First-principles data

Q: What does DFT (r2SCAN) give for Ca3Cd2P4 (C2/m)?
A: The a-axis lattice constant is 15.35 angstrom, the lattice parameter b is 4.232 angstrom, the lattice parameter c is 6.717 angstrom, the theoretical density is 3.875 g/cm³, the mean nearest-neighbour (NN) spacing is 2.628 angstrom and the interaxial angle β in the conventional cell is 112.9 °.

Task: estimate the DFT (PBEsol) result for ZrIr2Ga (I4/mmm).
Answer: DOS within ~0.4 eV of EF 0.271 states/eV per atom and highest zone-center phonon frequency of the computed cell 273.5 1/cm

Task: estimate the hybrid DFT (HSE06) result for Cs2TeCl4I2 (I4/mmm) (at 3 GPa).
Answer: computed band gap 1.97 eV

Task: estimate the HSE12s result for ZrCuGe2 (P4/nmm).
Answer: computed band gap 0.00 eV

Q: What does DFT (LDA) give for YAlCO (P6_3mc)?
A: The conduction-band effective mass is 0.45 m_0.

Q: What does rev-vdW-DF2 give for Hf2S3Te (P3m1)?
A: The E_f is -1.56 eV atom⁻¹.

Q: What does DFT (PBEsol) give for ZnSc4P4S (R3m)?
A: The computed direct band gap is 1.161 eV.

Task: estimate the DFT (PBEsol) result for CsVSe2 (C2/c) (remark: without LO-TO splitting).
Answer: highest Γ-point phonon frequency 358 1/cm

As measured, K2O2 (Cmce) has a formation enthalpy of -496 kJ/mol (298 K).
Task: estimate the SevenNet-l3i5 (machine-learned potential) result for dipotassium peroxide (P6_3/mmc).
Answer: E_f -0.99 eV atom⁻¹

When NaGaO2 (Pna21) is measured, the volume is 13.12 Å³/atom (diffraction).
Task: estimate the HISS result for sodium metagallate (I-42d).
Answer: V/N 12.8 Å^3/atom

Measurements on unstrained NiGe (Pnma) find a volume of 13.40 Å³/atom (diffraction).
Task: estimate the SCAN+rVV10 result for NiGe (P4/nmm) (-3% biaxial strain in the (110) plane).
Answer: V/N 12.1 Å^3/atom

Q: What does DFT (r2SCAN) give for TaTi2W3C3 (P3m1)?
A: The ab-plane electron-phonon resistivity at 300 K is 29.87 μΩ cm, the phonon resistivity ρph parallel to c at T = 300 K is 28.85 μΩ cm, the EPC constant λ is 0.341 and the electron mean free path λ (300 K) is 7.162 nm.

Task: estimate the DFT (r2SCAN) result for La3Ga2 (I4/mmm) (+3% (001) biaxial strain).
Answer: V/N 28.5 Å^3/atom

Q: What does DFT (r2SCAN) give for MgTiAgIn (P4mm)?
A: The V/N is 18.9 Å^3/atom.

Q: What does TASK give for NbCoPb (F-43m)?
A: The orientationally averaged effective hole mass (harmonic average) is 1.225 m_0.

Task: estimate the DFT (PBEsol) result for ordered Mg0.5Zn0.5Se0.5Te0.5 (R3m) (+0.8% (0001) biaxial strain).
Answer: E_strain 0.793 meV/atom and average in-plane stress (tensile positive) 0.747 GPa

Q: What does DFT (PBEsol) give for Fe2CoMn2Ni (P4mm) (remark: doubtful)?
A: The frequency of the lowest Γ-point optical mode (negative values denote imaginary frequencies) is 127.8 1/cm.

Task: estimate the DFT (PBEsol) result for strontium aluminum niobate (Fm-3m) (+1% (111) biaxial strain).
Answer: computed direct band gap 2.945 eV

Task: estimate the optB88-vdW result for PtSe (P4_2/mmc).
Answer: computed band gap 0.00 eV

Q: What does r2SCAN+rVV10 give for ScZrTaO6 (P4_2nm) (+2.4% biaxial strain parallel to (001), zero out-of-plane strain)?
A: The computed direct band gap is 3.802 eV.

Q: What does DFT (r2SCAN) give for La6Sb3Se2S (C2/m) (uniaxially strained by +1.5% along [010])?
A: The frequency of the lowest Γ-point optical mode (negative values denote imaginary frequencies) is 59.12 1/cm.

Task: estimate the DFT (r2SCAN) result for GaAl4BAs6 (Cm) (keeping the GaAl4BP6 lattice) (remark: without LO-TO splitting).
Answer: highest Γ-point phonon frequency 661 1/cm

Q: What does DFT (r2SCAN) give for LiIn2SbTe2 (I-4m2)?
A: The orientationally averaged effective hole mass (harmonic average) is 0.233 m_0.

Task: estimate the HISS result for Nb5Ga (P2/m).
Answer: frequency of the lowest Γ-point optical mode (negative values denote imaginary frequencies) 117.9 1/cm

Task: estimate the DFT (PBEsol) result for CsIrO2 (P-3m1) (remark: without LO-TO splitting).
Answer: highest Γ-point phonon frequency 485 1/cm

Task: estimate the r2SCAN+D3(BJ) result for PtPdSe4 (C2/m) (+0.75% (100) biaxial strain).
Answer: a-axis lattice constant 11.83 angstrom, lattice parameter b 3.772 angstrom, lattice parameter c 6.532 angstrom, theoretical density 8.430 g/cm³, mean nearest-neighbour (NN) spacing 2.518 angstrom and minimum distance from Pt to its nearest neighbors 2.514 angstrom

Q: What does r2SCAN+SOC give for ZrCu2Sn (P6_3/mmc)?
A: The E_f is -0.31 eV atom⁻¹.

Task: estimate the PET-OMat-S (machine-learned potential) result for SrCo2As2 (I4/mmm).
Answer: V/N 18.3 Å^3/atom

Q: What does r2SCAN+D3(BJ) give for InAl2S3 (C2/m)?
A: The orientationally averaged effective hole mass (harmonic average) is 1.281 m_0.

Q: What does DFT (PBEsol) give for ZrTa2SiC2 (P6_3mc) (remark: without LO-TO splitting)?
A: The highest Γ-point phonon frequency is 653 1/cm.

Q: What does HSEsol+SOC give for La4Ni2Zn2BC (I4/mmm)?
A: The V/N is 21.2 Å^3/atom.

Task: estimate the DFT (r2SCAN) result for Cd2PtO4 (Pbam) (on the lattice of Ca2PtO4).
Answer: computed direct band gap 0.935 eV